Computed values

When monoclinic Ag3CdI3 in C2/m is calculated with AMSET (on r2SCAN's bands), the photodiode electron mobility μn is 53.0 cm² V⁻¹ s⁻¹ and the hole mobility in the photodiode is 4.1 cm² V⁻¹ s⁻¹.
When monoclinic Na2USe3 in C2/m is calculated with r2SCAN+U, the volumetric mass density is 5.45 g cm⁻³ and the signed distance to the hull of all other phases (positive above) is -66 meV per atom.
We ran r2SCAN+rVV10 on SrZn2As2 in P-3m1 and found that its G-modulus is 39 GPa and its Young's modulus is 97 GPa.
When Zn2Si2SbAs3 in C2 is calculated with r2SCAN, the magnetization M is 0.00 μB/atom.
We ran r2SCAN on the (11-20) surface plane of beta-tellurium(VI) oxide and found that its surface formation energy is 1.40 J/m².
When stannite-type CuZn2GaSe4 is calculated with r2SCAN, the electronic dielectric permittivity εel (r2SCAN meta-GGA) is 7.62.
When Ba3Ta4O12 in Im-3m (temperature: 300, mass of: Ta, mass: 92.9) is calculated with Boltzmann equation in the hybrid HSE06, with Ta's mass set to 92.9, the mean relative phonon linewidth at 300 K (BTE, HSE06, one element's mass changed) is 1.39 %, the proportion of lattice thermal conductivity due to interband phonon tunnelling at 300 K (Boltzmann transport, HSE06, modified mass for one element) is 5.39 %, the 4ph share of the total scattering rate of heat-carrying phonons at 300 K (HSE06 phonon BTE, mass substitution on one element) is 3.1 % and the MFP above which phonons carry half of the heat at 300 K (HSE06 Boltzmann transport, mass of one element altered) is 59.1 nm.
We ran AMSET without the carriers' screening of phonons (r2SCAN's bands fitted to HSE06's, with spin-orbit coupling) on tetragonal Sr3Al2O6 (tristrontium aluminate) in I4/mmm and found that its μe (AMSET, 900 K) is 3 cm² V⁻¹ s⁻¹, its n-type PF_max at 900 K calculated with AMSET is 2.5 μW/(cm K²), its thermoelectric power from AMSET for 10¹⁹ electrons/cm³ at 900 K is -399 μV/K, its zT_max (n-type, 900 K, assumed κ_lat) is 0.18, its AMSET electron mobility along the second-best axis at 900 K is 4 cm² V⁻¹ s⁻¹ and its 1/τ_POP (electrons, pure crystal, 900 K) is 770.3 per ps.
When the (0001) surface plane of rhombohedral lanthanum oxide fluoride in R-3m is calculated with r2SCAN, the surface formation energy is 0.42 J/m².
When hexagonal SrIn2O4 (strontium indium oxide) in P6_3 is calculated with r2SCANh, the calculated direct gap Eg^dir is 2.65 eV, the calculated band gap in the presence of spin-orbit coupling is 2.65 eV, the volumetric mass density is 5.37 g cm⁻³ and the signed distance to the hull of all other phases (positive above) is 229 meV per atom. When SrIn2O4 (orthorhombic, Pnma) is measured, the band gap is 3.8 eV (powder, UV-vis diffuse reflectance). When SrIn2O4 (tunnel structure, Pnma) is measured, the band gap is 3.6 eV.
We ran PBEsol on monoclinic Ba8In2Ga in C2/m and found that its magnetization M is 0.00 μB/atom.
When orthorhombic SiPN3 in Pmn2_1 is calculated with r2SCAN, the magnetization M is 0.00 μB/atom.
We ran r2SCAN+rVV10 on the (101) surface plane of orthorhombic CrO(PO4) in Pnma and found that its surface formation energy is 0.70 J/m².
We ran r2SCAN on Ti8N5 in P-4m2 and found that its E_f is -1.58 eV atom⁻¹.
We ran r2SCAN on cubic ZrAuIn in F-43m (remark: without LO-TO splitting) and found that its highest Γ-point phonon frequency is 175 cm⁻¹.
When orthorhombic Nb3Cl7 in Cmce is calculated with AMSET (on r2SCAN's bands), the photodiode electron mobility μn is 1.0 cm² V⁻¹ s⁻¹ and the hole mobility in the photodiode is 0.8 cm² V⁻¹ s⁻¹.